Computed values

compound  space group  case  method  remark  result  experimental value
CuInO₂  Pna2₁, No. 33  pressure: 8 GPa  PBE+D4  -  volume 12.4 Å³/atom  CuInO2 (R-3m) at ambient pressure: volume = 13.60 Å³/atom (diffraction)
ordered Mg₀.₄Cd₀.₆Te  R3m, No. 160  ε_[0001] = -1%, uniaxial  r²SCAN  -  mean electron effective mass 0.13 m_e  -
As₂Se₃  C2/m, No. 12  +2% (100) biaxial strain  PET-OMat-S+D3(BJ) (machine-learned potential)  -  volume 23.9 Å³/atom  unstrained As2Se3 (C2/m): volume = 23.13 Å³/atom (diffraction)
ordered Hf₀.₅Ti₀.₅N  P4/mmm, No. 123  ε_[110] = +1.6%, uniaxial  r²SCAN  -  volume 10.8 Å³/atom  -
La₂Ag₃Au₃Al₄  Amm2, No. 38  -  PBE  -  volume 20.3 Å³/atom  -
Ti₄Nb₃Al₉  P4/mmm, No. 123  -1% (001) biaxial strain  PBEsol  -  lattice constant a 5.543 Å; lattice constant c 8.210 Å; density 4.694 g/cm³; mean distance to the nearest neighbour 2.769 Å; shortest distance from Ti to its first shell of neighbours 2.771 Å; longest distance from Ti to its first shell of neighbours 2.839 Å  unstrained Ti4Nb3Al9 (P4/mmm): a = 5.607, c = 8.27 Å (X-ray diffraction)
K₂Bi₄S₇  C2/c, No. 15  -  HSE06@PBE  -  calculated smallest direct gap 2.228 eV  -
PdTi₃Ge₂Si₂  Pm, No. 6  -  PBE  -  density of states within about 0.2 eV of the Fermi level 0.701 states/eV per atom  -
PbO  -  ultrathin sheet  LAK  -  electron affinity 1.81 eV  -
CsLaCl₄  R3̄m, No. 166  -  SevenNet-l3i5 (machine-learned potential)  -  volume 34.9 Å³/atom  -
Ge11Sn  P3m1  -  GFN1-xTB (tight binding)  -  volume 24.9 Å³/atom  -
ScGaAl6N8  C2/m  +1.5% biaxial strain in the (100) plane  PBEsol  -  calculated band gap 2.62 eV  -
ordered Mg₀.₅Zn₀.₅O  Pmmn, No. 59  +2% equibiaxial strain in (010), other strain components zero  PBEsol  -  lowest optical phonon at the zone centre (negative if imaginary) 114.3 cm⁻¹; mean electronic relative permittivity 4.213  -
HfTiVN₃  P3m1, No. 156  +0.8% (101̄0) biaxial strain  AM05  -  volume 9.9 Å³/atom  -
hcp Ag  -  +2.4% equibiaxial strain in (101̄0), other strain components zero  PBEsol  -  mean distance to the nearest neighbour 2.888 Å; shortest distance from Ag to its first shell of neighbours 2.888 Å; longest distance from Ag to its first shell of neighbours 2.939 Å  -
AlB3N4  Imm2  -  PBE+D4  doubtful  mean electron effective mass 0.96 m_e  -
GeSi₂O₆  C2, No. 5  -  PBEsol  -  shortest distance from Si to its first shell of neighbours 1.623 Å; longest distance from Si to its first shell of neighbours 1.631 Å  -
GaAl₂Sb₃  P3m1, No. 156  +1.6% (101̄0) biaxial strain  PBE+SOC  -  energy relative to the unstrained cell 4.584 meV/atom; mean in-plane stress, positive in tension 1.486 GPa  -
ZnSnO2  P4mm  on the lattice of CdSnO2  HSE06@PBE  -  calculated smallest direct gap 2.462 eV  -
ordered CdSe₀.₅Te₀.₅  R3m, No. 160  +2% (0001) biaxial strain  PET-MAD-S 1.6+D3(BJ) (machine-learned potential)  -  volume 32.1 Å³/atom  -
Sr₂SnTiO₆  Fm3̄m, No. 225  -  rev-vdW-DF2  -  calculated smallest direct gap 3.148 eV  -
RbBr  Pm3̄m, No. 221  -  optB88-vdW  -  calculated smallest direct gap 4.335 eV  RbBr (Fm-3m): band gap = 7.2 eV
HfNiGe  F4̄3m, No. 216  +2% (001) biaxial strain  MACE-MPA-0+D3(BJ) (machine-learned potential)  -  energy relative to the unstrained cell 10.36 meV/atom; mean in-plane stress, positive in tension 4.969 GPa  -
ZrNbTi2Si4  Pmmm  -  PET-OMat-S (machine-learned potential)  without LO-TO splitting  highest zone-center phonon frequency 385 cm-1  -